DFT results

Compound	Symmetry	System	Method	Remark	Result	experimental value
cubic BaZrO3	Pm-3m	-	WC	-	calculated energy gap 3.11 eV	band gap 5.02 eV (powder, diffuse reflectance)
B2 NiZn	-	-	vdW-DF-cx	doubtful: the average over energy may be far from the value at the Fermi level itself, and can even change the other way	N(E) within ~0.4 eV of E$_F$ 0.469 states/eV per atom	-
tetragonal Pb$_2$GaNbO$_6$	P4/mmm, #123	+1% (100) biaxial strain, out-of-plane dimension fixed	PBE	-	harmonic average of the effective mass of holes over crystal directions 0.491 m_0	-
LiCa2Mg	Fm-3m	-	r2SCAN	-	N(E) within ~0.2 eV of E$_F$ 1.019 states/eV per atom; average Fermi velocity 4.880 10⁵ m/s	-
tetragonal KNaAl$_2$Te$_4$	I422, #97	+3% [001] uniaxial strain, lateral dimensions fixed	PET-OMAD-S (machine-learned potential)	-	wavenumber of the lowest-lying optical phonon at the Brillouin zone centre (negative if imaginary) 50.76 1/cm	-
orthorhombic WMo	Ama2, #40	-	r2SCAN	-	lattice constant a 5.034 angstrom; b 7.146 angstrom; unit cell dimension c 7.148 angstrom; mass per unit volume 14.45 g/cm3; average nearest-neighbor distance 2.596 angstrom; min. NN distance for W 2.526 angstrom	-
InGa3P4	Amm2	-	PBE+D3	-	enthalpy of formation -0.41 eV/atom	-
trigonal InAlN$_2$	P3m1, #156	-1.5% equibiaxial strain in (0001)	LDA	doubtful	static dielectric constant ε$_0$ 10.2	-
HfMoS$_4$	-	ultrathin sheet	HSE06	doubtful	max. atomic spin moment m$_s$ 1.457 μB	-
cubic CoCr$_2$O$_4$	F-43m, #216	-2.25% equibiaxial strain in (111)	PBEsol	-	max. atomic spin moment m$_s$ 2.680 μB	-
triclinic SbAsTa$_2$O$_8$	P1, #1	-	GW (G₀W₀@PBE)	-	calculated E$_g$^dir 3.985 eV	-
trigonal CdHgTe$_2$	P3m1, #156	uniaxially strained by -2% along [11-20]	PET-OMAD-S (machine-learned potential)	without LO-TO splitting	highest optical phonon frequency at Γ 145 1/cm	-